According to rev-vdW-DF2, a neutral magnesium-site vacancy (V_Mg) (site 1 of 3) in tetragonal MgO2Pb (P4mm) (relative to the pure elements, supercell of 24 atoms) has a defect formation energy of 7.06 eV. At the PBE level, trigonal MgSe2Zn (P3m1) shows a lowest optical phonon at the zone centre (negative if imaginary) of 37.12 cm⁻¹ and a mean electronic relative permittivity of 5.872. According to PBEsol, a neutral Cr interstitial in CrF3 (R-3c) (32-atom cell, Cr-rich) has a defect formation energy of 3.32 eV. At the PET-OMat-S (machine-learned potential) level, Al5InP3As3 (Cm) shows an energy of formation of -0.49 eV per atom. At the LDA level, tetragonal BrCl5Rb2Te (I4mm) shows a mean electronic relative permittivity of 3.998 and a long-wavelength refractive index (mean over directions) of 1.999. According to r2SCAN+rVV10, a neutral Sb vacancy in rhombohedral Sb2Se3 (R-3m) (35-atom cell, Se-rich) (remark: doubtful: it includes the strain energy of another functional's geometry) has a defect formation energy of 0.77 eV. At the r2SCAN level, the (10-10) surface plane of trigonal Al2Ga3InSb6 (P31m) (19.7 Å thin film) shows a surface energy of 0.52 J/m². According to PBEsol, the (1 0 0) surface plane of gamma-N5P3 (5.2 Å thin film) has an electron affinity of 4.95 eV. According to PBE, neutral chlorine on the phosphorus site (Cl_P) in rhombohedral Cd2ClP (R3m) (relative to the pure elements, supercell of 28 atoms) (remark: doubtful: it includes the strain energy of another functional's geometry) has a defect formation energy of -1.74 eV. At the LDA level, orthorhombic GeS shows a calculated band gap of 1.00 eV. In experiments on it, the band gap is 1.69 eV (orthorhombic layered alpha-GeS, 0 K, optical absorption). At the PBE level, a film, in (110) orientation, of AlMgSc2 (roughly 7 Å in thickness, outermost Mg sites occupied by Ag) shows a calculated band gap of 0.00 eV. According to PBE, tetragonal S4SiSn (I-4) has a density of 2.852 g/cm³, a mean distance to the nearest neighbour of 2.197 Å, a mean distance from Sn to its 4 nearest neighbours of 2.446 Å and a mean distance from Si to its 4 nearest neighbours of 2.147 Å. At the HSE06@PBE level, the (1 1 0) surface plane of cubic K3Sb (8.9 Å thin film) shows an electron affinity of 2.49 eV. In experiments on K3Sb (cubic, Fm-3m), the electron affinity is 0.9 eV (p-type). At the rev-vdW-DF2 level, a two-dimensional crystal of rhombohedral IPPbSr (R3m) (layer count 1) shows a calculated band gap of 1.08 eV. According to LDA, IrPtGeSi (Pmc21) (remark: doubtful: it includes the strain energy of another functional's geometry) has an energy of formation of -0.56 eV per atom. At the PBEsol level, In substituting for Ti (site 2 of 3) in TiSiC2 (P3m1) (1 in 9) (remark: doubtful) shows a net spin moment of the cell of 0.362 μB and a largest spin moment on one atom of 0.020 μB. According to r2SCAN, monoclinic BiGe2SbTe5 (Cm) (remark: doubtful: it includes the strain energy of another functional's geometry) has an energy of mixing from Ge2Sb2Te5 and Ge2Bi2Te5 in the Cm structure of 0.864 meV/atom. According to PBEsol, the (11-20) surface plane of rhombohedral Cd5S4Se (R3m) (4.2 Å thin film) has a mean distance to the nearest neighbour of 2.462 Å, a distance between the film's outermost nuclei of 2.797 Å and a shortest distance between two atoms of 2.447 Å. According to PET-OMAD-S+D3(BJ) (machine-learned potential), monoclinic Hf2S5Se3Zr2 (Cm) has an energy of formation of -1.56 eV per atom. According to PBE+D3, cubic Ge2N4Si (Fd-3m) (remark: doubtful: it includes the strain energy of another functional's geometry) has an energy of mixing from Ge3N4 and Si3N4 in the Fd-3m structure of 91.10 meV/atom. According to rev-vdW-DF2, a sheet of FeI2 (P-3m1) (3 layers) (remark: not the ground state) has a work function of 5.15 eV. According to PBE, the (10-10) surface plane of hexagonal AgPbY (P-62m) (6.5 Å thin film) has a work function of 3.28 eV. According to r2SCAN, the (0 0 1) surface plane of scheelite-type MoO4Pb (9.0 Å thin film) has a mean distance to the nearest neighbour of 1.901 Å, a distance between the film's outermost nuclei of 7.779 Å and a shortest distance between two atoms of 1.738 Å. According to MACE-MPA-0+D3(BJ) (machine-learned potential), tetragonal O6Sr2TiZr (I4/m) has a volume of 13.1 Å³ per atom. According to HSE06@PBE, the (0001) surface of α-Ga2O3 (R-3c) (9.1 Å film) has a calculated smallest direct gap of 4.326 eV. When bulk Ga2O3 (α (corundum), R-3c) is measured, the smallest direct gap is 5.3 eV. At the PBEsol level, nickel replacing rhodium (Ni_Rh) in rhombohedral MoRh (R-3m) (-1% (0001) biaxial strain ({111} of the parent cubic lattice), 1 out of 16 replaced) shows a lattice constant a of 2.694 Å, a lattice constant c of 13.48 Å, a mean distance from the doped site to its 12 nearest neighbours of 2.694 Å and a change in volume per atom of -0.265 %. According to PBE, chromium replacing molybdenum (Cr_Mo) (site 1 of 3) in monoclinic Mo3S5Se3W (Cm) (substituted fraction x = 1/6) (remark: doubtful: it includes the strain energy of another functional's geometry) has a substitution energy of 0.86 eV. At the PBE0 level, iron replacing molybdenum (Fe_Mo) in trigonal MoS3SeW (P3m1) (substituted fraction x = 1/4) shows a calculated gap between filled and empty levels of 0.761 eV, a net spin moment of the cell of 2 μB and a largest spin moment on one atom of 3.048 μB. At the PW91 level, the (001) surface of W4GaS8 (F-43m) (9.8 Å film) shows a density of states within about 0.2 eV of the Fermi level of 0.360 states/eV per atom. According to r2SCAN, the (110) surface of TiO2(B) (C2/m) (3.6 Å film) has an electron affinity of 4.20 eV. Experimentally, TiO2 (phase not stated) has an electron affinity of 4.8 eV (single crystal, (110) face, derived from measured work function minus bulk Fermi level depth, UPS and conductivity). According to r2SCAN, the (0 1 0) surface plane of monoclinic O7Sc2SiTi (Cm) (4.3 Å thin film) has a surface energy of 1.52 J/m². According to PBEsol, a neutral platinum-site vacancy (V_Pt) in trigonal PdPtSe2Te2 (P3m1) (24-atom supercell) has a density of states within about 0.4 eV of the Fermi level of 0.420 states/eV per atom.